* titanite-type CaSi2O5 (C2/c): revPBE+D3 bulk modulus K 167 GPa; vs lab value: bulk modulus = 178.2 GPa (titanite A2/a, isothermal, A2/a phase stable above about 0.2 GPa, K' fixed at 4, high-pressure X-ray diffraction)
* delafossite CuLaO2: PBE0 maximum phonon frequency at Γ with the non-analytical term correction 701 1/cm
* Magnéli phase V4O7: vdW-DF-cx cell volume per atom 9.9 A^3/atom; vs lab value: volume = 10.04 Å³/atom (diffraction)
* C15 ZrFe2 (Fd-3m): optB88-vdW local spin moment on Zr 0.38 μB, local spin moment on Fe 1.82 μB; vs lab value: ordered moment = 0.32 μB (for Zr, opposite to the moments of iron, at 4.2 K, by polarised neutron diffraction, on a single crystal), ordered moment = 2.11 μB (single crystal, for Fe, 4.2 K, polarized and unpolarized neutron diffraction)
* rock-salt AgBr (Fm-3m, #225): HSE clamped-ion dielectric permittivity ε(∞) 4.78; vs lab value: electronic permittivity = 4.62 (298 K)
* Ba3Er2P4S16 (Pbcn): BEEF-vdW unit-cell parameter a 19.482 angstrom, length of lattice vector b 10.433 angstrom, unit-cell edge length c 12.793 angstrom; vs lab value: a = 19.078, b = 10.241, c = 12.568 Å (293 K, diffraction, on the paper's own axes)
* MnBaO3 (P6_3mc, #186): PBE+D3 enthalpy of formation -2.40 eV atom⁻¹
* cyanospinel K2CdC4N4: PBE+D3 cell volume per atom 24.3 A^3/atom; vs lab value: volume = 24.06 Å³/atom (diffraction)
* galena (PbS) (Fm-3m, #225): GGA-PBE unit-cell parameter a 6.011 angstrom; vs lab value: a = 5.936 Å (galena)
* Ba2InSbSe5 (Cmc21): DFT-LDA enthalpy of formation -1.21 eV atom⁻¹
* tetragonal TiBaO3 (P4mm, #99), at the r2SCAN geometry: CAM-B3LYP calculated E_g (direct) 6.78 eV; vs lab value: smallest direct gap = 3.13 eV (tetragonal, single crystal, 298 K, from k^2 extrapolation, optical absorption edge)
* Ca4PrO10B3 (Cm, #8): BLYP enthalpy of formation -3.12 eV atom⁻¹
* FeB-type PtY: vdW-DF2 unit-cell parameter a 7.324 angstrom, length of lattice vector b 4.578 angstrom, unit-cell edge length c 5.742 angstrom
* Cr2O3 (R-3c): r²SCAN elastic stiffness c33 357 GPa, elastic stiffness c66 108 GPa; vs lab value: C33 = 362 GPa (single crystal)
* SmPO4 (P2_1/c, #14): B3LYP (remark: 4f levels left out) calculated band gap E_g 7.77 eV
* Lu5Si3 (P6_3/mcm, #193): revPBE+D3 unit-cell parameter a 8.111 angstrom, unit-cell edge length c 6.018 angstrom; vs lab value: a = 8.21 Å